Relaxed structures from a DFT study of Ir on Ce's site in CeO2 (Fm-3m)

They can include metastable forms and reference structures, such as a clean host or a free molecule. Learned potentials proposed many of the starting structures, and made any amorphous part.

A periodic cell (Ce19IrO40, charge +6, net moment 1 μB), relaxed in DD-RSH-CAM with forces of up to 0.16 eV/Å left:
60
Lattice="-2.7188 5.4377 8.1565 8.1565 5.4377 2.7188 -8.1565 5.4377 -2.7188" pbc="T T T"
O -6.531 6.531 -1.396
O -4.241 3.982 -1.262
O -3.977 6.722 -1.305
Ce -2.776 2.762 0.025
Ce 0.031 5.412 0.021
Ce -2.778 7.949 0.054
Ce -5.323 5.409 0.176
O -0.85 1.317 0.984
O -0.062 9.717 1.214
O 1.359 6.861 1.346
O -1.422 9.46 1.321
O -1.301 3.934 1.431
O 1.487 4.033 1.39
O -4.052 6.726 1.378
O -6.787 6.774 1.363
O -4.053 9.444 1.354
O -4.017 4.033 1.481
O -1.356 6.656 1.457
Ce 2.818 5.395 2.707
Ce -5.415 8.119 2.729
Ce 0.089 2.776 2.796
Ce -2.661 5.36 2.83
Ce -2.818 10.777 2.771
Ce -0.012 7.929 2.861
O 1.405 9.418 3.927
O -1.4 12.18 3.909
O -4.032 6.752 4.025
O 1.388 4.058 4.108
O 1.446 6.706 4.115
O 4.242 6.759 4.083
O -1.361 9.444 4.07
O -6.776 9.452 4.109
O -4.065 9.487 4.078
O -4.104 12.141 4.097
O -1.285 3.993 4.235
O -1.282 6.731 4.221
O -9.437 9.864 4.623
Ce -2.675 13.378 5.286
Ce 2.741 8.097 5.442
Ce -2.709 8.227 5.395
Ce -0.013 10.816 5.364
Ce 0.115 5.383 5.484
Ce -5.483 10.838 5.477
O -4.19 6.787 6.654
O 1.357 9.482 6.684
O -1.294 12.289 6.688
O 1.316 6.77 6.832
O -4.158 9.518 6.818
O -1.362 9.576 6.792
O 1.376 12.184 6.782
O -4.008 12.365 6.845
O -1.522 6.95 6.972
O 4.091 9.412 6.953
Ce 2.656 10.86 7.999
Ce 0.098 13.427 8.127
Ir -2.288 5.775 8.221
Ce 0.122 8.22 8.16
O 1.57 9.423 9.446
O 1.335 12.161 9.491
O 4.408 10.912 9.653

A periodic cell (Ce19IrO40, charge +6, net moment 3 μB), relaxed in DD-RSH-CAM with forces of up to 0.13 eV/Å left:
60
Lattice="-2.7188 5.4377 8.1565 8.1565 5.4377 2.7188 -8.1565 5.4377 -2.7188" pbc="T T T"
O -6.557 6.474 -1.401
O -4.227 3.982 -1.26
O -3.994 6.72 -1.305
Ce -2.737 2.751 0.046
Ce 0.03 5.425 0.024
Ce -2.788 7.949 0.048
Ce -5.298 5.387 0.192
O -0.88 1.358 0.994
O -0.1 9.672 1.194
O -6.78 6.767 1.348
O 1.367 6.849 1.347
O -4.061 9.443 1.347
O -1.469 9.465 1.333
O -1.298 3.991 1.443
O 1.491 4.012 1.379
O -4.042 6.721 1.384
O -4.004 4.025 1.487
O -1.352 6.685 1.463
Ce 2.815 5.389 2.709
Ce -5.415 8.123 2.719
Ce 0.079 2.765 2.781
Ce -2.658 5.369 2.839
Ce -2.809 10.786 2.763
Ce -0.008 7.932 2.868
O 1.417 9.414 3.923
O -1.403 12.178 3.912
O -4.034 6.762 4.033
O 1.384 4.056 4.106
O 1.449 6.703 4.113
O 4.243 6.759 4.084
O -6.76 9.448 4.106
O -1.353 9.448 4.072
O -4.057 9.493 4.077
O -4.108 12.146 4.096
O -1.294 3.99 4.236
O -1.281 6.734 4.228
O -9.397 9.893 4.647
Ce -2.68 13.381 5.285
Ce 2.743 8.093 5.439
Ce -2.709 8.244 5.388
Ce -0.008 10.827 5.358
Ce 0.119 5.371 5.475
Ce -5.489 10.832 5.477
O -4.199 6.758 6.66
O 1.351 9.478 6.683
O -1.29 12.315 6.684
O 1.307 6.765 6.826
O -4.149 9.503 6.818
O -1.362 9.605 6.782
O 1.377 12.179 6.775
O -4.014 12.352 6.846
O -1.561 6.981 7.008
O 4.085 9.412 6.954
Ce 2.652 10.855 7.989
Ce 0.119 8.222 8.143
Ce 0.113 13.428 8.132
Ir -2.304 5.766 8.234
O 1.571 9.422 9.436
O 1.339 12.155 9.486
O 4.45 10.902 9.638

A periodic cell (Ce19IrO40, charge +5, net moment 4 μB), relaxed in HSE06 with forces of up to 0.10 eV/Å left:
60
Lattice="-2.7188 5.4377 8.1565 8.1565 5.4377 2.7188 -8.1565 5.4377 -2.7188" pbc="T T T"
O -4.115 4.056 -1.323
O -4.252 6.825 -1.278
Ce -2.702 2.73 0.023
Ce 0.01 5.433 0.022
Ce -2.81 8.023 0.048
Ce -5.361 5.371 0.127
Ir -0.193 10.773 0.279
O -1.395 9.558 1.108
O -6.783 6.848 1.2
O -4.038 4.046 1.356
O 1.398 4.016 1.368
O -1.349 4.057 1.448
O -1.329 6.814 1.397
O 1.422 6.873 1.372
O -4.062 9.461 1.378
O -4.065 6.742 1.485
O 1.114 9.944 1.48
Ce 2.79 5.434 2.707
Ce -5.429 8.18 2.728
Ce 0.032 8.151 2.745
Ce -2.744 10.885 2.743
Ce -2.669 5.448 2.796
Ce -0.018 2.852 2.85
O -1.385 9.534 3.974
O 1.423 4.144 4.099
O 1.443 6.812 4.07
O 4.235 6.772 4.055
O -1.271 6.856 4.103
O -6.973 9.536 4.096
O 1.389 9.506 4.117
O -4.14 9.569 4.09
O -4.071 12.239 4.073
O -1.384 12.258 4.113
O -1.281 4.097 4.242
O 7.214 6.612 4.241
O -4.041 6.861 4.24
Ce 0.142 5.521 5.37
Ce 2.775 8.175 5.447
Ce -2.703 8.289 5.359
Ce 0.008 10.934 5.399
Ce -2.754 13.498 5.4
Ce -5.508 10.867 5.463
O -1.312 6.893 6.691
O -1.329 9.641 6.743
O 1.373 12.267 6.732
O 1.41 6.839 6.82
O -4.071 9.305 6.828
O 4.133 9.55 6.753
O 1.419 9.582 6.794
O -4.153 12.039 6.825
O -1.344 12.355 6.813
O -2.111 15.11 7.145
O -3.986 6.296 7.193
O -1.497 6.648 8.056
Ce 0.148 8.35 8.1
Ce 2.753 10.894 8.117
Ce 0.063 13.524 8.169
O 3.876 9.228 9.344
O 1.383 9.553 9.501
O 1.452 12.269 9.452

A periodic cell (Ce19IrO40, charge +2, net moment 1 μB), relaxed in HSE06:
60
Lattice="-2.7188 5.4377 8.1565 8.1565 5.4377 2.7188 -8.1565 5.4377 -2.7188" pbc="T T T"
O -6.979 6.644 -1.744
O -4.117 4.097 -1.36
O -4.213 6.837 -1.326
Ce -2.814 8.102 -0.091
Ce -2.706 2.708 0.04
Ce -0.023 5.468 0.022
Ce -5.436 5.394 0.053
Ir -0.022 10.9 0.283
O -1.227 9.721 0.981
O -6.826 6.862 1.221
O -4.096 4.058 1.301
O -1.353 6.938 1.31
O 1.289 4.001 1.355
O -1.405 4.143 1.436
O 3.948 4.141 1.364
O -4.119 6.77 1.434
O 1.42 6.783 1.395
O -3.992 9.489 1.37
O 1.265 9.59 1.474
Ce 2.731 5.42 2.725
Ce -2.741 5.489 2.732
Ce 0.027 8.148 2.734
Ce -5.457 8.189 2.728
Ce -0.066 2.813 2.797
Ce -2.775 10.946 2.752
O -1.408 9.518 3.937
O -1.375 6.792 3.968
O 1.409 4.143 4.091
O 4.079 6.791 4.074
O 1.329 6.853 4.093
O -6.977 9.518 4.081
O -4.174 9.584 4.077
O 1.352 9.566 4.143
O -4.065 12.289 4.069
O -1.332 4.086 4.228
O 6.856 6.775 4.213
O -4.099 6.869 4.231
O -1.393 12.252 4.154
O -9.899 9.948 4.432
Ce -0.006 5.564 5.437
Ce -2.667 8.215 5.388
Ce 2.719 8.188 5.435
Ce -5.502 10.849 5.434
Ce -0.013 10.97 5.414
Ce -2.818 13.604 5.439
O -1.11 7.18 6.5
O 4.087 9.592 6.686
O 1.33 12.247 6.72
O 1.435 6.79 6.825
O -4.083 9.284 6.831
O 1.362 9.535 6.821
O -1.385 9.777 6.755
O -4.145 12.023 6.797
O -1.402 12.505 6.857
O -3.756 6.416 7.16
Ce 0 8.258 8.058
Ce 2.709 10.831 8.138
Ce -0.002 13.617 8.2
O 3.752 9.191 9.23
O 1.504 12.278 9.483

A periodic cell (Ce19IrO40, charge +2, net moment 1 μB), relaxed in DD-RSH-CAM:
60
Lattice="-2.7188 5.4377 8.1565 8.1565 5.4377 2.7188 -8.1565 5.4377 -2.7188" pbc="T T T"
O -6.984 6.613 -1.736
O -4.235 6.879 -1.308
Ce -2.814 8.108 -0.093
Ce -2.707 2.717 0.044
Ce -0.021 5.47 0.02
Ce -5.434 5.387 0.057
Ir -0.023 10.9 0.268
O -1.219 9.751 0.998
O -6.813 6.891 1.202
O 1.282 3.948 1.347
O -4.114 4.021 1.284
O -1.348 6.99 1.3
O -1.41 4.196 1.436
O 3.947 4.185 1.37
O 1.421 6.731 1.4
O -3.967 9.456 1.375
O -4.12 6.738 1.461
O 1.305 9.533 1.478
Ce 2.73 5.411 2.734
Ce -2.744 5.492 2.735
Ce 0.026 8.134 2.731
Ce -5.459 8.193 2.727
Ce -0.071 2.812 2.801
Ce -2.78 10.954 2.752
O -1.431 9.474 3.925
O -1.383 6.748 3.965
O 1.428 4.173 4.092
O 4.05 6.755 4.07
O 1.304 6.887 4.107
O -7.003 9.493 4.076
O -4.202 9.614 4.072
O -4.04 12.32 4.052
O -1.316 4.041 4.248
O 6.82 6.832 4.215
O 1.338 9.601 4.16
O -1.38 12.205 4.158
O -4.108 6.895 4.251
O -9.905 9.962 4.432
Ce 0.002 5.573 5.438
Ce -2.661 8.213 5.384
Ce 2.716 8.188 5.437
Ce -5.506 10.849 5.431
Ce -0.005 10.975 5.411
Ce -2.816 13.593 5.44
O -1.096 7.198 6.494
O 4.089 9.616 6.676
O 1.328 12.22 6.705
O 1.452 6.764 6.829
O -4.056 9.247 6.839
O 1.38 9.505 6.841
O -6.808 9.578 6.792
O -1.366 9.806 6.758
O -4.153 11.99 6.791
O -1.42 12.543 6.869
O -3.758 6.398 7.164
Ce -0.003 8.26 8.071
Ce 2.71 10.82 8.136
Ce 0.009 13.61 8.208
O 3.745 9.172 9.224
O 1.514 12.322 9.465

A periodic cell (Ce19IrO40, charge +2, atomic moments summing to 0.9 μB), relaxed in r2SCAN:
60
Lattice="-2.7188 5.4377 8.1565 8.1565 5.4377 2.7188 -8.1565 5.4377 -2.7188" pbc="T T T"
Ir -7.999 5.568 -2.611
O -6.892 6.671 -1.46
Ce -2.707 8.126 -0.07
Ce -2.666 2.694 0.012
Ce -5.367 5.406 0.009
O -1.093 9.748 0.961
O 1.352 4.04 1.329
O -4.033 4.051 1.304
O -6.761 6.831 1.289
O 1.438 6.817 1.341
O 1.395 9.638 1.303
O -1.344 4.122 1.395
O 4 4.107 1.359
O -4.045 6.77 1.384
O -1.306 6.899 1.37
O -3.946 9.49 1.36
Ce 2.767 5.431 2.709
Ce -2.683 5.462 2.723
Ce -5.402 8.157 2.707
Ce 0.074 8.18 2.672
Ce -2.68 10.895 2.683
Ce 0.01 2.768 2.751
O -1.345 9.51 3.915
O 1.401 6.817 4.04
O 6.972 6.803 4.027
O 1.395 9.527 4.049
O -1.354 12.241 4.04
O 1.435 4.111 4.073
O -1.3 6.823 4.116
O 4.161 6.783 4.062
O -6.906 9.506 4.064
O -4.089 9.53 4.073
O -4.071 12.23 4.058
O -1.297 4.086 4.173
O -4.043 6.825 4.156
O -9.92 9.778 4.267
Ce 0.024 5.486 5.431
Ce -2.664 8.151 5.408
Ce 2.754 8.158 5.405
Ce -5.434 10.84 5.413
Ce 0.035 10.916 5.391
Ce -2.767 13.569 5.412
O 4.134 9.542 6.671
O -1.318 9.568 6.709
O 1.386 12.224 6.745
O 1.373 6.796 6.762
O -4.029 9.31 6.799
O -6.75 9.503 6.783
O 1.391 9.51 6.771
O -4.056 12.034 6.807
O -6.823 12.245 6.782
O -1.323 12.34 6.776
O -1.354 6.816 6.926
O -3.811 6.347 6.989
Ce 0.043 8.191 8.109
Ce 2.741 10.803 8.124
Ce -2.683 10.864 8.146
Ce 0.046 13.582 8.162
O 3.791 9.162 9.2
O 1.484 12.253 9.478
